Computed values

crystal; symmetry; functional; volume [Å³/atom]; measured
cubic PdSiSe; P213; DFT (LDA); 17.0; -
PtGeSe; Pmn21; DFT-r2SCAN; 19.2; PtGeSe (Pca21): volume = 18.24 Å³/atom (diffraction)
tetragonal Li3TaS4; I-42m; DFT-r2SCAN; 21.7; -
tetragonal NbO(PO4); P42/mbc; DFT-r2SCAN; 14.3; NbO(PO4) (P4/n): volume = 11.97 Å³/atom (diffraction)
triclinic Cs2Hg3Ge2S8; P-1; r2SCAN+rVV10; 27.8; -
cubic Ba2GaTaO6; Fm-3m; DFT-HSE06; 13.0; -
orthorhombic AuSiAs; Pca21; DFT-r2SCAN; 23.1; -
orthorhombic Y3Ru4Zn7; Immm; DFT-r2SCAN; 17.5; -